MACE-MPA-0 (machine-learned potential) run on Ta2Co (space group I4/mcm, tetragonal) finished: ΔH_f = -0.26 eV/atom
PBE+D3(BJ) run on InGaAlAs3 (space group P3m1, trigonal), point defect Vac_{As}[0] (next to 1 Al and 3 Ga), 24-atom supercell, referenced to the pure elements (remark: doubtful) finished: formation enthalpy = 2.96 eV
RPBE run on Ni2GeSi(100) (space group Pmn21, orthorhombic), 3.4 Å thin film finished: electronic DOS in a window of about ±0.2 eV centered on the Fermi energy = 0.688 states/eV per atom
PBE run on Sc2InAl2N5 (space group R3m, rhombohedral), point defect Sc_{Al}[0] (site 2 of 2), 40-atom host supercell finished: average outward breathing displacement of the defect's nearest neighbours = 0.078 Å, maximum atomic displacement in the host lattice = 0.096 Å
LDA run on Ge3C (space group R3m), (11-20) surface, 3.6 Å film finished: electron affinity = 4.35 eV
r2SCANh run on Cs2SnI6 (space group Fm-3m) finished: calculated band-gap energy = 0.76 eV
PBEsol run on Mg2Ag(001) (space group I4/mmm, tetragonal), 15.1 Å thin film (remark: doubtful: the k-mesh, or the interpolation on it, may be too coarse) finished: vacuum work function = 3.37 eV
PET-OMat-S (machine-learned potential) run on PbCdSnTeSe2 (space group Cm, monoclinic) finished: isotropic shear modulus μ (Hill approximation) = 7.51 GPa, modulus of elasticity (Hill average) = 19.72 GPa, largest normal-mode wavenumber at the simulation cell's Brillouin-zone center = 148.3 cm^-1, alloy formation enthalpy from the Cm parent compounds PbCdSnTe3 and PbCdSnSe3 = 4.588 meV atom⁻¹, Voigt-Reuss-Hill Poisson ratio ν_VRH = 0.312, speed of sound (longitudinal, polycrystalline) = 2.026 km s⁻¹
r2SCAN+D3(BJ) run on BiTeI (space group P63mc) finished: calculated E_g^dir = 1.540 eV; vs lab value: BiTeI (P-3m1): band gap 0.38 eV
PBE run on PdNiGe2(010) (space group Pmc21, orthorhombic), 17.8 Å thin film finished: electronic DOS in a window of about ±0.2 eV centered on the Fermi energy = 0.396 states/eV per atom
optB88-vdW run on Mo3ReS8 (space group Pmm2), Cl substituting for S (site 4 of 4), 12.5% Cl (remark: doubtful: the average over energy may be far from the value at the Fermi level itself, and can even change the other way) finished: electronic DOS in a window of about ±0.4 eV centered on the Fermi energy = 0.442 states/eV per atom
r2SCAN run on Ta2O5 (tantalum(V) oxide) (space group Pmmn, orthorhombic), point defect N_{O} (site 3 of 3), 10% N-doped finished: net spin magnetisation per cell = 1 μ_B, maximum spin magnetic moment on a single atom = 0.546 μ_B
rigid-ion Morse (force field) run on ScAlO3 (space group R3c) finished: B_0 = 211 GPa; vs lab value: ScAlO3 (orthorhombic perovskite, Pnma): bulk modulus 232 GPa (298 K)
PBE run on Ru3MnO8 (space group C2/m, monoclinic) finished: cell parameter a = 9.024 Å, cell length b = 6.097 Å, lattice parameter c = 4.514 Å
LDA run on In2GaAs3 (space group P3m1), (11-20) surface, 10.7 Å film finished: ionization potential = 5.06 eV
r2SCAN run on Pd (palladium) (space group Fm-3m, cubic), (110) face, 5.5 Å thin film finished: vacuum work function = 4.98 eV; vs lab value: work function 5.13 eV ((110) face, Experiment quoted from Yagi et al.)
revPBE+D3(BJ) run on HInO2(100) (space group Pmn21, orthorhombic), 8.1 Å thin film finished: electron affinity = 4.27 eV
PBE run on Al6WO12 (space group R-3) (remark: doubtful) finished: directionally averaged hole effective mass (harmonic mean) = 0.982 m_e
PBEsol run on CdZn5S6 (space group R3m, rhombohedral), point defect Al_{Zn} (site 4 of 5), 5% Al-doped finished: calculated largest eigenvalue gap in the neighborhood of the Fermi level = 1.657 eV, calculated electronic gap between occupied and empty levels = 0.000 eV
PET-OMat-S (machine-learned potential) run on AlGa3As2N2 (space group Fmm2) finished: volume per atom = 16.9 Å³ per atom
r2SCAN run on YSc2In2N5 (space group Imm2, orthorhombic) finished: volume per atom = 12.6 Å³ per atom
PBE run on CsKBr2 (space group R-3m), (11-20) surface, 9.9 Å film finished: calculated E_g^dir = 3.785 eV
PET-OMat-S (machine-learned potential) run on Cd3S2Se (space group P31m, trigonal), point defect Vac_{Se}[0], 36-atom supercell, referenced to the pure elements finished: formation enthalpy = 2.64 eV
HSE03 run on SnGe4SeTe4 (space group R3m, rhombohedral) finished: calculated E_g^dir = 0.845 eV
r2SCAN+rVV10 run on HfS2 (hafnium disulphide) (space group P63mc, hexagonal), atomically thin sheet, 1 layer thick finished: electron affinity = 5.13 eV
PBE run on HfNbCN(11-20) (space group R3m, rhombohedral), 4.8 Å thin film finished: surface energy γ = 2.94 J/m²
r2SCAN run on rhombohedral antimony (space group R-3m, rhombohedral) finished: cell parameter a = 4.345 Å, lattice parameter c = 11.61 Å; vs lab value: a = 4.3, c = 11.24 Å (A7, hexagonal axes)
HSE06@PBE run on Hf3ZrO8 (space group Pmm2, orthorhombic) finished: calculated largest eigenvalue gap in the neighborhood of the Fermi level = 6.377 eV, calculated electronic gap between occupied and empty levels = 6.377 eV
PBE+D3(BJ) run on InVSe4 (space group Pmn21, orthorhombic), atomically thin sheet, layer count 2 finished: mean nearest-neighbour distance = 2.511 Å, z_max − z_min of the atomic positions = 8.871 Å, average spacing between adjacent layers = 5.755 Å
PBEsol run on Al3GaPAs2Sb (space group Cm, monoclinic) finished: density = 3.989 g/cm³, mean nearest-neighbour distance = 2.434 Å, cell parameter a = 13.45 Å, cell length b = 4.055 Å, lattice parameter c = 7.024 Å, β angle of the conventional unit cell = 99.98 degrees
PBEsol run on ReSTe (space group I-4m2), Ta substituting for Re, 1 in 8 finished: calculated electronic gap between occupied and empty levels = 0.000 eV
PBE run on BaSrTi2O6 (BST50) (space group P4mm, tetragonal) finished: cell parameter a = 3.962 Å, lattice parameter c = 8.191 Å